HSE run on Y3CuGeSe7 in P63 finished: calculated Eg = 2.06 eV
r²SCAN run on Er3NiSi3 in C2/m, #12 (remark: 4f levels left out) finished: calculated Eg = 0.00 eV
HSE run on Mg3V2O8 in Cmce finished: calculated Eg = 4.96 eV [experimental value: optical gap = 3.85 eV (fundamental absorption boundary, optical absorption)]
r2SCAN+U run on VSbO5 in C2/c, #15 finished: calculated Eg = 2.40 eV
HSE run on double perovskite Mn2FeSbO6 finished: calculated Eg = 2.11 eV
HSE06 with spin-orbit coupling run on Cu6TiWS8 in F-43m, #216 finished: calculated Eg = 2.06 eV
HSE run on PtGeSe in Pca21, #29 finished: calculated Eg = 0.92 eV
HSE run on Sr(SH)I in P21/m finished: calculated Eg = 4.53 eV
r²SCAN run on Ca2RuO4 in P21/c, #14 finished: calculated Eg = 0.00 eV
HSE run on Cs2Al2Sb2O7 in P-3m1, #164 finished: calculated Eg = 4.72 eV
HSE run on Y2CuSe in Cmcm finished: calculated Eg = 0.00 eV
HSE run on Y6MgSi2S14 in P3, #143 finished: calculated Eg = 3.09 eV [experimental value: Y6MgSi2S14 (hexagonal, P63): band gap = 2.26 eV]
HSE run on ZrPtGe in Pnma, #62, no spin finished: calculated Eg = 0.00 eV
HSE run on Y5ScN6 in C2/m, #12 finished: calculated Eg = 1.05 eV
HSE run on BaZr(BO3)2 in R-3, #148 finished: calculated Eg = 6.06 eV
r²SCAN run on ZrNb3N4 in Pm-3m finished: calculated Eg = 0.00 eV
HSE run on AgGaSeS in Cc, #9 finished: calculated Eg = 1.80 eV [experimental value: AgGaSeS (alloy, I-42d): band gap = 2.33 eV (nanostructure, UV-vis absorption edge extrapolation)]
r²SCAN run on Rb3Ir2H9 in P63/mmc, #194 finished: calculated Eg = 2.57 eV
r2SCAN+rVV10 run on CsCu2Cl3 in Cmcm, #63 finished: calculated Eg = 2.05 eV [experimental value: CsCu2Cl3 (Cmcm): optical gap = 4.33 eV (film, 90 K, optical absorption)]
HSE run on MgNb4O10 in P1, #1 finished: calculated Eg = 1.26 eV
HSE run on SrCa2Sb2 in P-3m1 finished: calculated Eg = 1.73 eV
HSE run on cubic K2SiF6 in Fm-3m finished: calculated Eg = 9.91 eV [experimental value: optical gap = 9.6 eV (powder, 7.3 K, exciton peak in synchrotron VUV luminescence excitation spectrum)]
HSE run on K2LiMnH6 in Fm-3m, #225 finished: calculated Eg = 0.00 eV
HSE run on LiGaSi in F-43m finished: calculated Eg = 0.55 eV